First-principles data

Task: estimate the GGA-PBEsol result for ScZr2Si (scandium zirconium silicide) (space group I-4m2, No. 119).
Answer: bulk modulus K 102 GPa

Q: What does GGA-PBEsol give for CuAu-type copper thiogallate?
A: The bulk modulus K is 88 GPa.
When CuGaS2 (I-42d) is measured, the bulk modulus is 96 GPa.

Q: What does rigid-ion Morse (force field) give for MgZrTiO5 (magnesium zirconium titanium oxide) (space group Cmc21, No. 36)?
A: The bulk modulus K is 161 GPa.

Task: estimate the SevenNet-0 (machine-learned potential) result for Ag1 Br1 I3 Na3 (space group Pm-3m, No. 221).
Answer: bulk modulus K 19 GPa

Q: What does PET-OMAD-S (machine-learned potential) give for intermetallic VAu (space group Pmma, No. 51)?
A: The bulk modulus K is 199 GPa.

Task: estimate the HSE result for As1 Ba1 Sb1 (space group Amm2, No. 38).
Answer: bulk modulus K 35 GPa

Q: What does PET-OMAD-S (machine-learned potential) give for Au4 Bi4 Si1 Sn1 (space group Pm, No. 6)?
A: The bulk modulus K is 60 GPa.

Task: estimate the GGA-PBEsol result for intermetallic Mo5WPt2 (space group C2/m, No. 12).
Answer: bulk modulus K 284 GPa

Q: What does GGA-PBEsol give for Cl1 P1 Sr2 (space group R-3m, No. 166)?
A: The bulk modulus K is 34 GPa.

Q: What does GGA-PBEsol give for Ca2ZnTe3 (calcium zinc telluride) (space group P-3m1, No. 164)?
A: The bulk modulus K is 46 GPa.

Task: estimate the SevenNet-l3i5 (machine-learned potential) result for Al4 As4 Cd1 S1 (space group R3m, No. 160).
Answer: bulk modulus K 62 GPa

Q: What does GGA-PBEsol give for Cd1 Ga2 N8 P2 Zn3 (space group P1, No. 1)?
A: The bulk modulus K is 185 GPa.

Q: What does PET-MAD-S 1.6 (machine-learned potential) give for intermetallic LaRh2Zn3 (space group P6/mmm, No. 191)?
A: The bulk modulus K is 104 GPa.

Q: What does PET-MAD-S 1.6 (machine-learned potential) give for ScAl4N5 (space group I4/m)?
A: The bulk modulus K is 240 GPa.

Task: estimate the rVV10 result for Nb8TeS3 (space group I4mm).
Answer: bulk modulus K 72 GPa

Task: estimate the r²SCAN result for Ge4 S3 Se2 Sn2 Te1 (space group Cm, No. 8) (remark: doubtful: it relaxed to a cell whose proportions differ from the given one's by over 8%).
Answer: bulk modulus K 28 GPa

Q: What does GGA-PBEsol give for Sc4Rh4TeS3 (space group P-43m)?
A: The bulk modulus K is 129 GPa.

Task: estimate the PET-OMAD-S+D3(BJ) (machine-learned potential) result for CdTiSeO6 (space group P312).
Answer: bulk modulus K 134 GPa

Q: What does DFT-LDA give for MgZn3Se4 (space group P-43m)?
A: The bulk modulus K is 64 GPa.

Task: estimate the Stillinger-Weber (force field) result for Cd3 Hg1 S1 Se2 Te1 (space group Cm, No. 8).
Answer: bulk modulus K 52 GPa

Q: What does GGA-PBEsol give for C3 Ge1 Si3 Sn5 (space group P31m, No. 157)?
A: The bulk modulus K is 80 GPa.

Q: What does GGA-PBEsol give for TaNi6Tl (space group P4/mmm)?
A: The bulk modulus K is 202 GPa.

Q: What does SevenNet-0+D3(BJ) (machine-learned potential) give for As1 Ga6 N5 (space group P31m, No. 157)?
A: The bulk modulus K is 113 GPa.

Task: estimate the GGA-PBEsol result for Ga1 Ge1 Na1 S3 Se1 (space group P1, No. 1).
Answer: bulk modulus K 24 GPa